Calculated properties

## Cu₂SnGeAs₄ (I-4)
DFT (PBEsol) results
E_f: 0.0 eV/atom

## Al₅In₃ (Amm2)
vdW-DF-C09 results
E_f: 0.2 eV/atom

## BaCu₂P₂ (P4/nmm)
OFR2 results
E_f: -0.6 eV/atom

## Cr₈MgGa (P-1)
MACE-MPA-0 (machine-learned potential) results
E_f: 0.2 eV/atom

## PbMg₄Te₂SSe₂ (Cm)
DFT (PBEsol) results
E_f: -0.9 eV/atom

## Ga₂AlP₂As (Cm)
DFT (PBEsol) results
E_f: -0.4 eV/atom

## Nb3CrRu4 (Im-3m)
PET-OMat-S (machine-learned potential) results
E_f: -0.1 eV/atom

## TiTaV₂Ge₂ (P4mm)
HSE06 hybrid DFT results
remark: doubtful: it includes the strain energy of another functional's geometry
E_f: -0.6 eV/atom

## Ti2V3Cr (R-3m)
DFT (PBEsol) results
E_f: 0.0 eV/atom

## Sn₂S₃Te (C2/m)
optB88-vdW results
remark: doubtful: it includes the strain energy of another functional's geometry
E_f: -0.3 eV/atom

## Au₃NbSeS₂Te (Cm)
WC results
remark: doubtful: it includes the strain energy of another functional's geometry
E_f: -0.3 eV/atom

## K₂AgF₅ (P4/mmm)
HSE06 hybrid DFT results
remark: doubtful: it relaxed to a cell whose proportions differ from the given one's by over 8%
E_f: -1.9 eV/atom

## Mg₃AlB₈ (P6/mmm)
PET-OMAD-S (machine-learned potential) results
E_f: -0.1 eV/atom

## CoGe₂ (P-62m)
DFT (PBEsol) results
E_f: -0.1 eV/atom

## RbPt2Se3 (R-3m)
PET-OMat-S (machine-learned potential) results
E_f: -0.7 eV/atom

## RbLiI₂ (Immm)
DFT (PBEsol) results
E_f: -1.5 eV/atom

## WMoSi₂ (P4mm)
r2SCAN meta-GGA results
E_f: -0.3 eV/atom

## BaAu3Ag2 (P6/mmm)
vdW-DF2 results
E_f: -0.5 eV/atom

## CsLuInF7 (Amm2)
DFT (PBEsol) results
E_f: -3.2 eV/atom

## A15 Nb₃Sn (Pm-3n)
RPA@r2SCAN results
E_f: -0.3 eV/atom
experiment: NbSn0.3333 (alloy, Pm-3n): formation enthalpy = -21.59 kJ/mol (298 K, Knudsen effusion mass spectrometry at high temperature)

## Sc₄N₂O₃ (C2/m)
MACE-MPA-0 (machine-learned potential) results
E_f: -2.7 eV/atom

## Sc₂YN₃ (Cmcm)
DFT-LDA results
remark: doubtful: it includes the strain energy of another functional's geometry
E_f: -2.2 eV/atom

## In3GaTe2S2 (Cm)
PET-OMat-S+D3(BJ) (machine-learned potential) results
E_f: -0.4 eV/atom

## RbCoF₆ (R-3m)
DFT-LDA results
E_f: -2.3 eV/atom

## YLuZnIn (I4/mmm)
rev-vdW-DF2 results
remark: doubtful: it includes the strain energy of another functional's geometry
E_f: -0.4 eV/atom

## BaSrPCl (R3m)
PBEsol+D3(BJ) results
E_f: -1.8 eV/atom

## AgYTe₂ (R3m)
r2SCAN+SOC results
E_f: -0.9 eV/atom

## La₃Sb₂Se (P-3m1)
TM results
E_f: -1.6 eV/atom

## Zn₆SeS₅ (P31m)
PET-MAD-S 1.6 (machine-learned potential) results
E_f: -1.0 eV/atom

## Ga₂Te₂Se (Cm)
r2SCAN meta-GGA results
remark: doubtful: it includes the strain energy of another functional's geometry
E_f: -0.4 eV/atom

## MgBeSe₂ (Cm)
PET-OMAD-S (machine-learned potential) results
E_f: -1.0 eV/atom

## Ca₂OTe (P4/nmm)
r2SCAN meta-GGA results
E_f: -2.5 eV/atom